First-principles data

crystal	space group	case	measured	method	remark	result
Ba₃Fe₂TeO₉	P3̄m1	-	-	r2SCAN+U	-	maximum local magnetic moment 3.84 Bohr magnetons; saturation magnetization 0.00 T; energy change from FM to the most stable non-FM ordering -242.4 meV per magnetic atom
Co3NiPtCu	C2	-	-	r2SCAN	-	density 11.59 g/cm³; energy of cohesion 4.72 eV/atom; total density of states (TDOS) at EF 0.816 per eV per atom
MoBe4C3	R-3m	-	-	r2SCAN	-	formation energy from the elements -0.2 eV/atom
CaCo₄P₃	P4/mmm	-	-	r2SCAN	-	G 70.4 GPa; tensile modulus 169 GPa
CrOF	Pmn2₁	-	-	r2SCAN+rVV10	-	magnetic moment 0.0 μB per atom
NaMnCrO₄	P4₁22	-	-	r2SCAN+U	-	magnetic moment 0.9 μB per atom
P₄O₂S₆	C2/c	-	-	r2SCAN+D4	-	atomic volume 22 Å³ per atom
Cs₂MoF₆	P3̄m1	-	-	r2SCAN+U	the magnetic order is undecided	maximum local magnetic moment 1.12 Bohr magnetons; saturation magnetization 0.14 T; energy change from FM to the most stable non-FM ordering 0.0 meV per magnetic atom
NbBr₄F	I4/m	start: HSE06	-	G₀W₀@HSE06	-	min. Eg^dir (G0W0, HSE06 start) 3.31 eV; excess of the smallest direct quasiparticle bandgap over the fundamental one in one-shot GW from HSE06 0.08 eV
Hf₂IrGe	P2₁/m	-	-	PBE	-	atomic volume 19 Å³ per atom
Gd₆IrAu₂	P6̄2m	-	-	r2SCAN	-	bulk modulus B 67 GPa
AcThO₂N	P3m1	-	-	r2SCAN	-	density 9.74 g/cm³; energy relative to competing phases 49 meV atom⁻¹; energy of cohesion 7.01 eV/atom
BaAg₄TeSe₂	Cmcm	-	-	r2SCAN+rVV10	-	G 12 GPa; tensile modulus 34 GPa
Ag₂Mn₃O₈	C2/m	-	-	PBE	-	maximum local magnetic moment 2.32 Bohr magnetons; saturation magnetization 0.54 T; abs(P(EF)) 100 %; energy change from FM to the most stable non-FM ordering 10 meV per magnetic atom
MgHfS₂	P6₃/mmc	-	-	r2SCAN	-	formation energy from the elements -1.5 eV/atom
CrTiO₃	P1̄	-	-	r2SCAN+rVV10	-	maximum local magnetic moment 2.35 Bohr magnetons; saturation magnetization 0.00 T; energy change from FM to the most stable non-FM ordering -48.9 meV per magnetic atom
Cs2AgNiF6	I4/mmm	-	-	r2SCAN+U	-	density 5.54 g/cm³; energy relative to competing phases 15 meV atom⁻¹
Zn2AlCr3Se8	R-3m	-	-	r2SCAN	-	magnetic moment 0.0 μB per atom
CoFeO₂(OH)₂	P1̄	-	-	r2SCAN	-	formation energy from the elements -1.3 eV/atom
CsAs3F10	Cm	compare: mixture	-	PBEsol against the same mixture	-	ΔE vs. competing-phase mixture (PBEsol) 33 meV atom⁻¹
bismuth oxysulfide	Pnma	-	-	r2SCANh	-	electronic band gap (r2SCANh hybrid meta-GGA) 1.69 eV
Cs₃Mn₂Fe₄As₆	Immm	transition: Néel	-	r2SCAN linear response	-	linear-response Curie–Weiss temperature ΘCW -2597 K; spin-wave bandwidth (linear response) 237 meV; magnon velocity vm calculated by the linear-response method 58.9 km/s
YMnB4	Cmmm	-	-	r2SCAN	-	maximum local magnetic moment 2.28 Bohr magnetons; saturation magnetization 0.00 T; abs(P(EF)) 0.0 %; energy change from FM to the most stable non-FM ordering -23 meV per magnetic atom
CsCoFeO₄	R3	-	-	r2SCAN+U	-	maximum local magnetic moment 3.51 Bohr magnetons; saturation magnetization 0.00 T; energy change from FM to the most stable non-FM ordering -607 meV per magnetic atom
sodium tetrafluoroborate	P3₁21	-	-	TASK	-	calculated Eg^dir − Eg (TASK) 0.17 eV
HfSeS	P-3m1	-	-	HSE06	-	calculated Eg^dir 2.41 eV
Fe₂O(PO₄)	P1̄	-	Fe2O(PO4) (I41/amd): volume 11.08 Å³/atom (293 K, diffraction)	r2SCAN+U	-	atomic volume 11 Å³ per atom
YMnFe4S4	P2/m	-	-	r2SCAN	-	maximum local magnetic moment 4.21 Bohr magnetons; saturation magnetization 1.17 T; abs(P(EF)) 98 %; energy change from FM to the most stable non-FM ordering 31 meV per magnetic atom
Rb₂NaScF₆	Fm3̄m	-	-	r2SCAN	-	formation energy from the elements -3.6 eV/atom
RbSb₂O₃Br	Fmm2	-	-	r2SCAN+rVV10	-	density 4.52 g/cm³; energy of cohesion 3.92 eV/atom
Rb3AuO	R-3c	-	Rb3AuO (Pm-3m): volume 33.29 Å³/atom (diffraction)	r2SCAN	-	atomic volume 33 Å³ per atom
Ta₂Ni₃Ge	P6₃/mmc	-	-	r2SCAN	-	maximum local magnetic moment 0.59 Bohr magnetons; saturation magnetization 0.44 T; abs(P(EF)) 3 %; energy change from FM to the most stable non-FM ordering 32 meV per magnetic atom